Calculations on a substitutional Se impurity at the As site (Se_As) (site 5 of 8) in ordered In0.125Ga0.875As in P1 (site fraction 1/16) with GGA-PBEsol yield a cell parameter a of 4.066 Å, a b-axis length of 7.762 Å, a c-axis length of 12.56 Å, an average nearest-neighbor distance at the 4-coordinate dopant site of 2.590 Å and a change in cell volume per atom of 0.987 %.
Calculations on the (100) IrCoGeSi surface in P21 (film thickness 18.8 Å) with revPBE yield a vacuum work function of 4.54 eV.
With DFT-LDA, we obtain for a neutral vacant S site (Va_S) (site 4 of 4) in NbW2ReS8 in Pmm2 (24 atoms/cell) a calculated largest spacing between adjacent energy levels near the Fermi level of 0.411 eV and a calculated energy of the lowest unoccupied state relative to the highest occupied state of 0.411 eV.
Calculations on the (0001) surface of hexagonal diamond Sn in P63/mmc (15.4 Å film, hydrogen-capped) with DFT-LDA (remark: doubtful: it includes the strain energy of another functional's geometry) yield a γ (relative to bulk and molecular H2) of 0.330 J m-2.
Calculations on 3R-MoS2 in R3m with non-SCC DFTB+LJ (tight binding) yield an electron effective mass of 0.89 m_0. As measured, MoS2 (P63/mmc) has an electron mass of 0.85 m_e (approximate, electron-doped surface layer, density of order 1e13 cm-2, ARPES).
With GGA-PBEsol, we obtain for the (010) Nb2Cr2CN surface in P21/m (film thickness 4.6 Å) (remark: doubtful) an average nearest-neighbour interatomic distance of 2.000 Å, a z_max − z_min of the slab's atomic positions of 3.215 Å and a shortest interatomic distance of 1.920 Å.
Calculations on a neutral Se-on-Pb antisite (Se_Pb) in rock salt PbSe in Fm-3m (32-atom cell, Pb-rich growth conditions) with GGA-PBE yield a defect formation energy of 3.77 eV.
Calculations on the (11-20) ordered Mg0.5Zn0.5Se surface in P3m1 (film thickness 6.1 Å) with DFT-LDA yield a calculated electronic band gap of 2.38 eV.
With TPSS, we obtain for the (10-10) surface of wurtzite MgO in P63mc (11.5 Å film) a calculated electronic band gap of 2.95 eV. As measured, bulk MgO (Fm-3m) has a band gap of 7.8 eV.
With PET-OMat-S (machine-learned potential), we obtain for Pt9AuHg2P2 in Cm (long dopant–dopant distance) an energy change ΔE on forming the pair from isolated defects of 0.420 eV.
With GGA-PBE, we obtain for a neutral native O interstitial (O_i) in ordered Mg0.875Zn0.125O in C2/m (vs. pure elements, 32 atoms/cell) a defect formation energy of 2.47 eV.
Calculations on the (100) W2CoB2 surface in Immm (film thickness 6.3 Å) with GGA-PBEsol yield a density of states N(E) averaged over approximately E_F ± 0.2 eV of 0.552 states/eV per atom.